TiSiO4 in P21/c, (001) surface, 9.5 Å film | r2SCAN meta-GGA | conduction band minimum below the vacuum level: 4.2 eV
MgScIrNi in F-43m, (110) surface, 8.8 Å film | vdW-DF3-opt2 | N(E) within ~0.2 eV of EF: 0.433 states/eV per atom
Cd₃SSe₂ in Cc | r2SCAN+D3(BJ)-ATM+SOC | V/N: 27 Å^3/atom
BaCaSn in Pnma, (0 1 0) slab, d_slab = 10.5 Å | r2SCAN meta-GGA | ionization potential: 2.9 eV
Sn₅S₆ in C2/m, (0 1 0) slab, d_slab = 11.2 Å | SOGGA | ionization potential: 4.9 eV
MoWRe₂S₄Te₄ in Cm | r2SCAN+D3(BJ) | N(E) within ~0.4 eV of EF: 0.213 states/eV per atom | mixing energy relative to MoReS₂Te₂ and WReS₂Te₂ in the Cm structure: 0.739 meV/atom
Sn8Bi2As3P in Pm | MACE-MPA-0 (machine-learned potential) | V/N: 27 Å^3/atom
Ba₂Ca₂Ag₄TeS₃F₄ in I4mm | HSE06 hybrid DFT | mass density: 5.547 g/cm³ | average nearest-neighbour interatomic distance: 2.574 Å | lattice constant a: 5.911 Å | c: 18.61 Å | mean separation ⟨d⟩ between tellurium and its 4 closest neighbors: 2.835 Å | mean separation ⟨d⟩ between sulfur and its 4 closest neighbors: 2.697 Å
Ag₆Mo₂O₇F₃Cl in P3m1 | r2SCAN meta-GGA | lattice constant a: 7.443 Å | c: 5.909 Å [experimental value: a = 7.449, c = 5.919 Å (diffraction)]
Zr₄RuPd in P4/mmm, neutral Pd antisite on the Ru site (PdRu), 24-site supercell, all Δμ = 0 relative to the elemental phases | GGA-PBEsol | formation energy E_f: -0.2 eV
Zr₅TiN₆ in P-3m1, Hf replacing Ti (HfTi), 1/4 substitution | PET-OMAD-S (machine-learned potential) | substitution energy E_sub: -0.2 eV
Sn₃GeS₄Se₄, nanosheet | GGA-PBEsol | ionization potential: 5.9 eV
Nb₂Pt₉Au in P4/mmm, neutral Pt antisite on the Nb site (PtNb), 24-atom host supercell | GGA-PBEsol | N(E) within ~0.4 eV of EF: 0.856 states/eV per atom
Y2Pd2Au in P4/mbm, (100) surface, 14.8 Å film | GGA-PBEsol | E_vac − EF: 3.5 eV
Zr₃GaN in Cmcm | GGA-PBEsol | bulk modulus K: 153 GPa
MgScRhZn in F-43m, Pd replacing Rh (PdRh), 1/8 substitution | DFT-LDA (remark: doubtful: it includes the strain energy of another functional's geometry) | substitution energy E_sub: -0.3 eV
delafossite CuGaO2 in R-3m, Bi substituting for Ga, 25% Bi | HSE06 hybrid DFT | lattice constant a: 3.173 Å | c: 17.10 Å | average nearest-neighbor distance at the 6-coordinate dopant site: 2.291 Å | relative variation of the volume per atom: 13.17 %
CuHg₂BS₄ in I-4, (1 0 0) slab, d_slab = 8.2 Å | GGA-PBEsol | E_surf: 0.7 J m⁻²
zinc(II) selenide in R3m, (11-20) slab, d_slab = 8.0 Å | GGA-PBEsol | calculated lowest direct band-gap energy E_dir: 2.083 eV [experimental value: bulk ZnSe (cubic, F-43m): band gap = 2.67 eV (300 K)]
Ba7Sr4Ca in P-3m1, (10-10) surface, 17.5 Å film | GGA-PBEsol | E_vac − EF: 2.5 eV
Ti₂VTa₃Ge₃ in Amm2 | MACE-MPA-0 (machine-learned potential) | transverse acoustic velocity vT in polycrystalline form: 2.985 km s⁻¹ | Debye temperature (elastic): 394.6 K
Mg₇BiTe₈ in P-4m2, pair in the far arrangement | PBEsol+SOC (remark: doubtful) | total spin moment ms of the cell: 0.178 Bohr magnetons | maximum local spin moment: 0.022 Bohr magnetons
W2Se3Te, S substituting for Se (site 1 of 3) in a sheet, 16.7% S | HSE06 hybrid DFT | calculated largest Eg near the Fermi energy: 0.302 eV | calculated energy gap between occupied and unoccupied states: 0.302 eV
TiSiSb, (100) slab, thickness ≈ 9 Å, indices referred to the ordered cell, V substituted for the outermost Ti | HSE06 hybrid DFT | calculated Eg: 0.0 eV